Simulation summary

Within DFT-r2SCAN, sodium niobium sulfide (Na3Nb2S11) (C2/c, monoclinic) (remark: doubtful: it includes the strain energy of another functional's geometry) is found to have a formation enthalpy of -0.90 eV per atom. Within PET-OMat-S (machine-learned potential), platinum nickel germanide (Pt3NiGe4) (Pm, monoclinic) is found to have a formation enthalpy of -0.42 eV per atom. Within DFT-r2SCAN, Nb3Ru4Ni (I4/mmm) (remark: doubtful: it includes the strain energy of another functional's geometry) is found to have a formation enthalpy of -0.23 eV per atom. Within DFT-PBEsol, TiMn2B4 (Immm) is found to have a formation enthalpy of -0.74 eV per atom. FeCo7 (P-6m2) was studied in PBEsol+DMFT, where its calculated energy band gap equals 0.00 eV. Within rev-vdW-DF2, indium selenide (InSe3) (Cmcm, orthorhombic) is found to have a formation enthalpy of -0.12 eV per atom. Heusler MnCo2Si (Fm-3m, cubic) (-2.4% (001) biaxial strain) was studied in DFT-PBEsol, where its D(E) averaged from about 0.2 eV below to about 0.2 eV above EF equals 0.332 states/eV per atom, its ⟨vF⟩ equals 4.755 10⁵ m/s, its spin polarization near EF equals 75.46 %, its largest on-site spin moment equals 2.811 μ_B, its energy relative to the unstrained structure equals 12.86 meV/atom and its mean biaxial stress (tension positive) equals -7.817 GPa. When unstrained MnCo2Si (Heusler, Fm-3m) is measured, the ordered moment is 3.57 μB (for Mn). Ti4Ir2Co intermetallic (R-3m, rhombohedral) was studied in DFT-r2SCAN, where its unit cell dimension a equals 4.309 Å, its unit-cell edge length c equals 20.84 Å, its mass per unit volume equals 9.437 g/cm^3 and its average nearest-neighbor distance ⟨dNN⟩ equals 2.607 Å. Within SevenNet-l3i5+D3(BJ) (machine-learned potential), β-InSe (P63/mmc) (+2% biaxial strain in the (0001) plane, other dimensions held) is found to have an energy relative to the unstrained structure of 6.314 meV/atom and a mean biaxial stress (tension positive) of 1.611 GPa. As4SeO7 (P-1, triclinic) was studied in rev-vdW-DF2, where its average volume per atom equals 17.0 A^3/atom. Within HSE03, VTa8 intermetallic (I4/mmm, tetragonal) (same cell size and shape as VMo8) is found to have a D(E) averaged from about 0.2 eV below to about 0.2 eV above EF of 1.004 states/eV per atom. aluminum zinc nitride (Al2ZnN) (Cmcm, orthorhombic) was studied in DFT-PBEsol, where its formation enthalpy equals -0.39 eV per atom. Within DFT-PBEsol, mercury zinc sulfide (HgZn3S4) (P3m1, trigonal) (+1% (0001) biaxial strain) is found to have an average volume per atom of 20.9 A^3/atom. Within DFT-HSE06, Li3CuCl4 (R3m) is found to have a formation enthalpy of -1.62 eV per atom. WMoPt2 (Cmmm) was studied in DFT-HSE06, where its calculated energy band gap equals 0.00 eV. Within DFT-r2SCAN, Mo2FePt9 intermetallic (P4/mmm, tetragonal) is found to have a formation enthalpy of -0.22 eV per atom. Pd8Mn intermetallic (I4/mmm, tetragonal) (magnetic moments reversed on every other (101) plane) was studied in OFR2, where its net magnetic moment μ equals 0.00 μB/atom. Within r2SCAN+D3(BJ), C3H20Cl2N2O5Pt (P-1) (at 1.5 GPa) (remark: doubtful: two programs disagree under rVV10) is found to have a ΔV/V0 of -7.384 %. ZrMnPt2 intermetallic (I-4m2, tetragonal) (all spins aligned parallel) was studied in AM05, where its net magnetic moment μ equals 0.90 μB/atom. Within DFT-HSE06, calcium magnesium germanide (CaMgGe) (P-62m, hexagonal) (under uniaxial strain of +2.4% in the [0001] direction, other dimensions fixed) is found to have a calculated energy band gap of 0.15 eV. SrPd2GaP (I4mm) was studied in PBEsol+DMFT, where its max. long-lived d moment (PM state) equals 0.022 μ_B, its largest instantaneous d-shell moment m_inst equals 0.693 μ_B and its quasiparticle mass enhancement factor m*/mb equals 1.016. CaAlNO (Pca2_1, orthorhombic) was studied in DFT-r2SCAN, where its electron effective mass m* equals 0.39 mₑ. mercury arsenide (HgAs2) (Pna2_1, orthorhombic) was studied in TASK (remark: doubtful), where its harmonic mean of the directional hole effective masses equals 0.350 mₑ. W2ZrS5Te (P3m1) was studied in GFN1-xTB (tight binding) (remark: doubtful: it relaxed to a cell whose proportions differ from the given one's by over 8%), where its Voigt–Reuss–Hill shear modulus equals 30.44 GPa, its VRH Young's modulus equals 78.48 GPa, its elastic tensor component C11 equals 158.6 GPa, its elastic tensor component C12 equals 40.92 GPa and its elastic tensor component C13 equals 21.24 GPa. ruthenium iridium silicide (RuIr4Si5) (Cmmm, orthorhombic) was studied in PBEsol+DMFT, where its max. long-lived d moment (PM state) equals 0.010 μ_B, its largest instantaneous d-shell moment m_inst equals 1.405 μ_B and its quasiparticle mass enhancement factor m*/mb equals 1.022. Cu2SnP2 (P-3m1) was studied in DFT-PBEsol, where its formation enthalpy equals -0.04 eV per atom. HfNiSiAs (P4/nmm, tetragonal) was studied in DFT-PBEsol, where its D(E) averaged from about 0.2 eV below to about 0.2 eV above EF equals 0.722 states/eV per atom, its spin polarization near EF equals -20.06 % and its largest on-site spin moment equals 0.138 μ_B. Within PET-OMAD-S (machine-learned potential), MgLa2Zn3Al4 (P-4m2) is found to have a Voigt–Reuss–Hill shear modulus of 35.00 GPa, a VRH Young's modulus of 89.06 GPa, an elastic tensor component C11 of 97.06 GPa, an elastic tensor component C12 of 48.17 GPa, an elastic tensor component C13 of 48.64 GPa and an elastic tensor component C33 of 101.8 GPa. Within DFT-PBEsol, B2 TaRu (at 4.5 GPa) is found to have an average volume per atom of 15.3 A^3/atom. Experiment gives TaRu (Pm-3m) at ambient pressure a volume of 16.19 Å³/atom (diffraction). Zr3PdNiCuAl3 (P-6, hexagonal) (-0.75% (11-20) biaxial strain) was studied in HSEsol+SOC, where its D(E) averaged from about 0.2 eV below to about 0.2 eV above EF equals 0.412 states/eV per atom. Within DFT-HSE06, Cs2N3Cl (P4/mbm, tetragonal) is found to have a calculated minimum direct band gap of 5.251 eV. Within DFT-r2SCAN, neptunium telluride (Np2Te5) (P4_2/nmc, tetragonal) is found to have an average volume per atom of 30.1 A^3/atom.